- rock-salt cesium chloride, (110) surface, 9.8-Å-thick slab: LDA ionization potential 5.76 eV; vs measured: CsCl (Pm-3m): ionisation energy 7.71 eV (photoelectric threshold)
- 2H-zinc sulfide, (10-10) surface, 13.1-Å-thick slab: r²SCAN ionization potential 6.22 eV; vs measured: ZnS (phase not stated): ionisation energy 7.6 eV
- gold(I) bromide, 2D slab: AM05 ionization potential 5.25 eV
- Zr<sub>2</sub>S<sub>3</sub>Se, 2D slab: PBE ionization potential 5.99 eV
- GaInSe<sub>2</sub>, 2D slab, biaxially strained in-plane by +2%: HSE06@PBE ionization potential 6.19 eV
- Ga<sub>2</sub>InSbAs<sub>2</sub> (P3m1), (11-20) surface, 4.3-Å-thick slab: HSE06 ionization potential 5.50 eV
- LiO<sub>4</sub>Br, sulfur substituting for bromine (S<sub>Br</sub>) in a sheet, 1 out of 4: PBE ionization potential 8.21 eV
- rutile TiO2 (P42/mnm), (100) surface, 9.2 Å film: PBEsol ionization potential 7.71 eV; vs measured: TiO2 (P42/mnm): ionisation energy 7.57 eV (single crystal, (001) face, UPS work function plus XPS valence-band edge)